According to r2SCAN, with independent particles, Al2Ti7O15 (space group C2/m) has a film's extinction coefficient k at 365 nm of 0.15 and a film's refractive index n at 365 nm of 2.41.
According to r2SCAN+rVV10, NdSCl (space group P21/c) has a largest acousto-optic figure of merit for longitudinal sound of 35.57 10⁻¹⁵ s³/kg, a largest Brillouin figure n⁷p²/ρv of 857.3 10⁻⁹ m² s/kg, a change of the mean refractive index with pressure of 17.26 10⁻³ per GPa and a largest stress-optic coefficient of 40.9 per TPa.
According to PBEsol+DMFT at 600 K with no U on the anions, Ho2Mn2O7 (space group Fd-3m) (remark: 4f levels left out) has a photon energy at which an insulator's absorption reaches 5 per μm by DMFT of 2.1 eV, an absorption coefficient at 633 nm by DMFT of 3.1 per μm, a reflectance at 633 nm by DMFT of 26 %, a gap of the paramagnet in DMFT's optics of 1.6 eV and a solar absorptance of an insulator's 200 nm film by DMFT of 38 %.
At the HSE06 level, Mg6FeO8 (space group Fm-3m) shows a calculated band gap of 1.3 eV.
According to r²SCAN, Ho3Pd4Ge4 (space group Immm) has a plasma energy in r2SCAN of 3.07 eV, a Drude lifetime of the electrons at 300 K of 7.2 fs, a rise of the phonon-limited resistivity with temperature at 300 K of 0.352 % per K, a ratio of the highest to the lowest resistivity by direction of 1.87 and a phonon-limited resistivity at 300 K along the best direction of 50.54 μΩ cm.
At the r²SCAN level, stannite Cu2CdSiTe4 (space group I-42m) shows a bulk modulus of 54 GPa.
According to r²SCAN, wurtz-stannite Cu2FeSiSe4 has a net moment of 0.0 μB/atom.
At the the bands' velocities (r2SCAN, with PBEsol's spin-orbit correction) level, Bi4As3Se (space group Pm) shows a plasma energy in r2SCAN, with any correction for spin-orbit coupling of 3.59 eV.
At the r2SCAN+U level, FeCr2O4 (space group I41/amd) shows a calculated band gap of 2.0 eV. In experiments on FeCr2O4 (Fddd), the band gap is 2.5 eV (single crystal, 10 K, optical conductivity onset from reflectivity).
At the HSE06 level, Mg2ZnS3 (space group Cmc21) shows a calculated band gap of 4.2 eV.
According to HSE06, MgZnSi2P4 (space group I-4) has a lattice thermal conductivity along a at 300 K by the Boltzmann equation in HSE06 of 19.51 W/(m K), a lattice thermal conductivity along b at 300 K by the Boltzmann equation in HSE06 of 19.51 W/(m K), a lattice thermal conductivity along c at 300 K by the Boltzmann equation in HSE06 of 19.57 W/(m K), a free path beyond which half of the heat is carried at 300 K by the Boltzmann equation in HSE06 of 328.7 nm, a mean lattice thermal conductivity with one isotope of each element at 300 K by the Boltzmann equation in HSE06 of 20.17 W/(m K) and a share of the heat-carrying phonons' scattering that is by four-phonon collisions at 300 K by the Boltzmann equation in HSE06 of 5.7 %.
According to r2SCAN+rVV10, Bi7Ta3O18 (space group P1) has a shear modulus of 52 GPa and a Young's modulus of 131 GPa.
At the r²SCAN level, Pb2MgO5 (space group Cmcm) shows a shear modulus of 44 GPa and a Young's modulus of 118 GPa.
At the r²SCAN level, BaGd2Se4 (space group Pnma) shows a volume of 30 Å³/atom.
At the r²SCAN level, HoFe3Ge2 (space group P63/mmc) (remark: 4f moments left out; the magnetic order is undecided) shows a net moment of 0.0 μB/atom.
At the phonons alone in r2SCAN, at 300 K level, Sc4TiN5 (space group I4/mmm) shows a mean free path of electrons at 300 K in r2SCAN, with any correction for spin-orbit coupling of 10.5 nm and a phonon-limited resistivity at 300 K of 30.69 μΩ cm.
At the r²SCAN level, the (221) facet of HfZr2Si2 (space group P4/mbm) shows a surface energy of 2.2 J/m2.
At the r²SCAN level, α-Sr2CrO4 (space group I4/mmm) shows an energy of formation of -2.8 eV/atom.
At the HSEsol level, Cd2SnGeP4 (space group I-4) shows an electronic permittivity of 9.91, a lowest optical vibration at Γ of 64 cm⁻¹ and a highest vibration at Γ, with the longitudinal shift of 396 cm⁻¹.
According to r2SCAN+rVV10, MgPt2Sn2 (space group P-3m1) has a quadrupole splitting of ¹¹⁹Sn of 0.95 mm/s.
At the r2SCANh level, ErCuO2 (space group R-3m) (remark: 4f moments left out) shows a net moment of 0.0 μB/atom.
At the HSEsol level, ordered AlSb0.5As0.5 (space group I-42d) shows a volume of 25 Å³/atom.
According to G0W0@r2SCAN, Li2B2S5 (space group Cmcm) (start: r²SCAN) has a least direct gap by G0W0 from r2SCAN of 4.41 eV and an excess of the least direct gap over the band gap by G0W0 from r2SCAN of 0.07 eV.
According to r²SCAN, Ca3Mg2Zn9 (space group Immm) has an energy of formation of -0.3 eV/atom.
At the r²SCAN level, HfWSi (space group Pnma) shows a ratio of the second-greatest to the greatest of the three principal plasma energies of 0.88, a share of sunlight that a flat surface absorbs of 45 %, a transmittance of daylight through a film 10 nm thick of 22 %, a plasmonic quality −ε1/ε2 at 633 nm of 0.00, a reflectance at 633 nm of 51 % and a contrast of the reflectance between polarisations at 633 nm of 2 points.
At the r2SCAN+rVV10 level, HgGa4As4Se (space group R3m) shows a density of 6.05 g/cm³, an energy above competing phases of 17 meV/atom and a cohesive energy of 3.18 eV/atom.
According to r2SCAN, with HSE06's ε∞, RbO3 (space group P21/c) has a highest vibration at Γ, with the longitudinal shift of 1087 cm⁻¹ and a static birefringence of 0.324.
At the HSE06 without dispersion (on r2SCAN+rVV10's structures) level, Au2(SeO3)2(SeO4) (space group Cmc21) (scheme: MBD-FI, parts: layers) shows an exfoliation energy in HSE06 without a dispersion term of 9.5 meV/Å².
At the Boltzmann equation in r2SCAN level, rhombohedral BiFeO3 (space group R3c) shows a share of the lattice thermal conductivity that is tunnelling between modes at 300 K by the Boltzmann equation in r2SCAN of 15.71 % and a mean width of the phonons, as a share of their frequency, at 300 K by the Boltzmann equation in r2SCAN of 5.08 %.
According to r²SCAN, Ag2CdSiS4 (space group I-4) has a net moment of 0.0 μB/atom.
According to r²SCAN, TaTc (space group Pm-3m) has a density of 14.52 g/cm³, an energy above competing phases of -181 meV/atom, a cohesive energy of 7.69 eV/atom and a states at Fermi level of 0.21 per eV per atom.
At the G0W0@r2SCAN level, alpha-magnesium pyrovanadate shows a calculated least direct gap by G0W0, before the exciton of 5.71 eV.